In the lab, Ga2AsP (alloy, F-43m) shows a band gap of 2.0 eV (300 K). In the lab, GaP0.5As0.5 (alloy, F-43m) shows a smallest direct gap of 2.04 eV (polycrystal, 1e+17 carriers per cm³, 300 K, electroreflectance). According to HSE06 hybrid DFT, CuPt-ordered Ga2AsP has a calculated smallest direct band-gap energy Eg,dir of 1.92 eV and a calculated Eg (with SOC) of 1.82 eV.
At the r2SCAN with hybrid band edges level, amorphous Ta0.8Hf0.2O2.4 on 4H-SiC (remark: a learned potential made the glass) shows a valence-band offset ΔEv (barrier for holes) of 2.17 eV.
According to HSE06 + SOC, InAs0.375P0.625/Zn0.1875Cd0.8125Se on GaSb(110) (remark: this method failed a lab check: barrier for electrons) has a conduction-band edge of Zn0.1875Cd0.8125Se above that of InAs0.375P0.625 of 0.176 eV.
At the r2SCAN+rVV10 with HSE06 band edges level, a film of Y2Si2O7 (110) [C2/m] on CaPtF6 (10-11) [R-3] shows a valence-band edge of Y2Si2O7 above that of CaPtF6 of 1.28 eV and a conduction-band edge of Y2Si2O7 above that of CaPtF6 of 3.25 eV.
According to r2SCAN+rVV10, CeO2 (110) [Fm-3m] on top of Ge (110) [Fd-3m], lattice match 2 has a work of separation of 1.60 J/m2, a shortest interatomic distance across the interface of 1.83 Å and an interface dipole (ID) of -1.30 eV.
According to r2SCAN+rVV10 with HSE06 band edges, a film of Tl2O (0001) [R-3m] on BaAl2O4 (0001) [P6322] has a valence-band edge of Tl2O above that of BaAl2O4 of 2.14 eV and a conduction-band edge of Tl2O above that of BaAl2O4 of -2.53 eV.
According to r2SCAN+rVV10, Zr3Al3C5 (0001) [P63/mmc] on top of TiN (100) [Fm-3m] has a work of separation of 2.17 J/m2, a shortest interatomic distance across the interface of 2.10 Å and a junction contact potential of 1.91 eV.
At the r2SCAN+rVV10 level, I4/mmm Mn2Au(001) on Pm-3m TbZn(100) shows a work of separation of 3.26 J/m2, a shortest interatomic distance across the interface of 2.83 Å and a junction contact potential of 1.54 eV.
At the r2SCAN+rVV10 with HSE06 band edges level, a film of AlInAs2 (100) [P-4m2] [zincblende (110)] on OsSb2 (010) [Pnnm] shows a valence-band edge of AlInAs2 above that of OsSb2 of 0.109 eV and a conduction-band edge of AlInAs2 above that of OsSb2 of 0.623 eV.
According to r2SCAN+rVV10, Cu2CdGeTe4 (110) [I-42m] on top of MoSe2 (0001) [P63/mmc] has a work of separation of 0.254 J/m2, a shortest interatomic distance across the interface of 2.42 Å and an interface dipole (ID) of 0.462 eV.
According to r2SCAN+rVV10, GeS (001) [Pnma] on top of HfO2 (110) [Pca21], lattice match 2 has a work of separation of 1.22 J/m2, a shortest interatomic distance across the interface of 1.85 Å and an interface dipole (ID) of 0.902 eV.
According to r2SCAN+rVV10, NaBr (110) [Fm-3m] on top of LiAlGe (110) [F-43m] has a work of separation of 0.638 J/m2, a shortest interatomic distance across the interface of 2.54 Å and an interface dipole (ID) of -1.04 eV.